crystal; symmetry; system; theory; remark; result; experiment
BiNbLi₂O₆; R-3; -; PBE; without LO-TO splitting; highest-frequency Γ mode without LO–TO splitting 721 cm-1; -
Sn3N4; P31c; -; PET-OMat-S (machine-learned potential); without LO-TO splitting; highest-frequency Γ mode without LO–TO splitting 741 cm-1; -
Pt₂Rh; P-3m1; -; CHGNet 0.3.0 (machine-learned potential); -; cell volume per atom 15.2 Å³/atom; -
SeS2; C2; -2% biaxial strain in the (010) plane; PBE+D3(BJ); without LO-TO splitting; highest-frequency Γ mode without LO–TO splitting 439 cm-1; -
cubic perovskite rubidium magnesium trifluoride; -; -; HSE06; -; calculated bandgap energy 9.60 eV; -
AlGa₃B₂N₆; Cm; at p = 2.5 GPa; r2SCAN; -; "distance from aluminum to the furthest atom in its first coordination sphere 1.884 angstrom; volumetric strain -1.067 %"; -
ordered W₀.₂₅Mo₀.₇₅Te₂; Imm2; at p = 1.5 GPa; r2SCAN+rVV10; -; cell volume per atom 24.9 Å³/atom; -
L12 PtFe₃; Pm-3m; (001) plane strained biaxially by -1%; r2SCAN; -; lowest zone-center optical phonon frequency (negative if imaginary) 111.4 cm-1; -
NbNi9Al2; P4/mmm; -; PET-OMat-S (machine-learned potential); -; cell volume per atom 11.6 Å³/atom; -
SiC₃O₈; C2; -; r2SCAN; -; cell volume per atom 8.6 Å³/atom; -
SnSiO4; P-421m; +1.5% biaxial strain in the (001) plane, other dimensions held; PBE; -; "average nearest-neighbor distance ⟨d_NN⟩ 1.852 angstrom; distance from silicon to the closest atom in its first coordination shell 1.808 angstrom; distance from silicon to the furthest atom in its first coordination sphere 1.953 angstrom"; -
Mn₃CrGe₄; R3; -; PBE; -; "DOS within ~0.2 eV of E_F 0.718 states/eV per atom; spin polarisation near the Fermi level 22.02 %; largest local spin magnetic moment μ_spin 2.088 μB"; -
PtPdGeSi; Pm; -; PBEsol; -; cell volume per atom 15.4 Å³/atom; -
Ti₂ZrBa₃O₉; Amm2; -; PBEsol; -; CBM effective mass 0.65 m0; -
V₃TiO₈; P2/m; at p = 10 GPa; LDA; -; calculated bandgap energy 0.00 eV; -
ReMoS₂Se₂; P-6m2; (0001) plane strained biaxially by +3.6%; optB88-vdW; -; DOS within ~0.2 eV of E_F 0.636 states/eV per atom; -
rutile molybdenum(IV) oxide; P4₂/mnm; -3% uniaxial deformation along [110]; PBE; -; "a-axis length 4.594 angstrom; c-axis lattice parameter 3.237 angstrom; ρ 6.222 g/cc; average nearest-neighbor distance ⟨d_NN⟩ 1.990 angstrom; distance from molybdenum to the closest atom in its first coordination shell 1.965 angstrom; distance from molybdenum to the furthest atom in its first coordination sphere 2.063 angstrom"; "unstrained MoO2 (P42/mnm): a = 4.847, c = 2.814 Å (diffraction); unstrained MoO2 (rutile-type): density 6.47 g/cm³"
GaIn₃PSb₂As; Pmm2; -3% uniaxial deformation along [001]; PBE+D3; -; "total energy per atom referenced to zero strain 3.746 meV/atom; uniaxial stress (tension positive) -1.232 GPa"; -
cubic perovskite rubidium trifluorocadmate; -; -; PBEsol; -; CBM effective mass 0.42 m0; -
Ti₃NbO₈; P2/m; (010) plane strained biaxially by +2%; GFN1-xTB (tight binding); -; "DOS within ~0.4 eV of E_F 0.278 states/eV per atom; total energy per atom referenced to zero strain 4.576 meV/atom; average in-plane stress (tensile positive) 4.040 GPa"; -
Lu₂Sn₂O₇ (lutetium stannate); Fd-3m; -; PBE; doubtful: it includes the strain energy of another functional's geometry; formation energy per atom -2.52 eV/atom; -
Cd₂Sn₂Se₃Te; Pmmm; (001) plane strained biaxially by +1.5%; PBE; -; "DOS within ~0.2 eV of E_F 0.193 states/eV per atom; total energy per atom referenced to zero strain 2.968 meV/atom; average in-plane stress (tensile positive) 1.199 GPa"; -
Pt₅Pd; P-6m2; -; PBEsol; doubtful: it includes the strain energy of another functional's geometry; formation energy per atom 0.07 eV/atom; -
GeWSe4; P2/m; -; PET-OMat-S (machine-learned potential); doubtful: it includes the strain energy of another functional's geometry; formation energy per atom -0.23 eV/atom; -